According to GGA-PBEsol, GeSn3O8 in P2/m has a hole mass (harmonic mean over directions) of 1.428 m_e.
At the LDA level, In2AlAsSb2 in Imm2 (at 4.5 GPa) shows a volume of 27.2 Å³/atom.
According to revPBE, Fe2IrAl in P4/mmm (on the lattice of Fe2CoAl) has a density of states within about 0.2 eV of the Fermi level of 0.916 states/eV per atom and a mean Fermi velocity of 2.734 10⁵ m/s.
According to PET-OMat-S (machine-learned potential), Ni3Pd3Sn2 in Pmm2 (remark: without LO-TO splitting) has a top optical phonon of 222 cm-1.
According to GGA-PBEsol, GeSi5C6 in P3m1 (on the lattice of SnSi5C6) has a hole mass (harmonic mean over directions) of 0.572 m_e.
According to PET-OMAD-S+D3(BJ) (machine-learned potential), LiSbO3 in R-3 (-1.5% biaxial strain in the (11-20) plane) has a volume of 10.7 Å³/atom. Measurements on unstrained LiSbO3 (Pnna) find a volume of 10.78 Å³/atom (diffraction).
According to GGA-PBE, Sr2OS in R-3m, No. 166 has a hole mass (harmonic mean over directions) of 0.637 m_e.
At the GGA-PBE level, V2FeNiS2 in Pm, No. 6 shows a density of states within about 0.2 eV of the Fermi level of 0.853 states/eV per atom and a spin polarisation near the Fermi level of -3.69 %.
At the r²SCAN level, SrZn2N2 in P-3m1, No. 164 shows a volume of 13.5 Å³/atom.
At the LDA level, GaAlBAs3 in Cm, No. 8 shows a volume of 19.7 Å³/atom.
According to PET-MAD-S 1.6 (machine-learned potential), ordered In0.4Ga0.6N in R3m, No. 160 has a volume of 13.0 Å³/atom.
According to PBE+D3, InGaAlSb3 in P3m1, No. 156 has an energy of formation of -0.12 eV/atom.
According to Stillinger-Weber (force field), HgZnTe2 in P-4m2 (-1.5% uniaxial strain along [001]) has an energy relative to the unstrained cell of 0.820 meV/atom and a uniaxial stress, positive in tension of -0.561 GPa.
According to r²SCAN, Cd3Ga2Ge3C2 in P-6m2, No. 187 (under 3 GPa pressure) has a volume of 18.4 Å³/atom.
At the MACE-MPA-0 (machine-learned potential) level, Y2CaSe4 in Fd-3m, No. 227 shows a lowest optical phonon at the zone centre (negative if imaginary) of 47.56 cm⁻¹.
According to rev-vdW-DF2, LiPO2 in P4mm, No. 99 has a hole mass (harmonic mean over directions) of 0.894 m_e.